[PBEsol] GePb3C3Sn in P3m1, (11-20) surface, 5.9 Å thick: density of states N(E) averaged over approximately EF ± 0.2 eV = 0.377 states/eV per atom
[rev-vdW-DF2] GeC5 in P3m1, (11-20) surface, 4.1 Å thick (remark: doubtful: it includes the strain energy of another functional's geometry): surface formation energy = 1.58 J m⁻²
[PBE] TiSi2, film with its surfaces parallel to the (001) planes, about 7 Å thick, with aluminum in place of the outermost silicon: density of states N(E) averaged over approximately EF ± 0.2 eV = 0.841 states/eV per atom
[r²SCAN] IrCo3 in Cmmm, Zn atom occupying a Co lattice site (next to 8 Co and 4 Ir), 16.7% Zn substitution: density of states N(E) averaged over approximately EF ± 0.4 eV = 0.986 states/eV per atom, spin polarisation of the electronic states near the Fermi level = -57.08 %, total magnetization of the cell = 10.52 μB, maximum local spin moment = 2.017 μB
[PBE+D3(BJ)] YBiI6 in R3, sheet, 2 layers: calculated direct band gap = 2.994 eV
[Stillinger-Weber (force field)] Cd4HgTeSe4 in Cm: polycrystalline transverse sound velocity = 2.018 km/s, elastic-constant Debye temperature TD = 218.1 K
[PBE] Li2ZrRh4Bi in R-3m: enthalpy of formation = -0.47 eV/atom
[PBEsol] KMgBi in P4/nmm, (100) surface, 9.7 Å thick: calculated electronic band gap = 0.50 eV; vs lab value: bulk KMgBi (P4/nmm): band gap 0.02 eV (single crystal, 5.2 K, scanning tunnelling spectroscopy)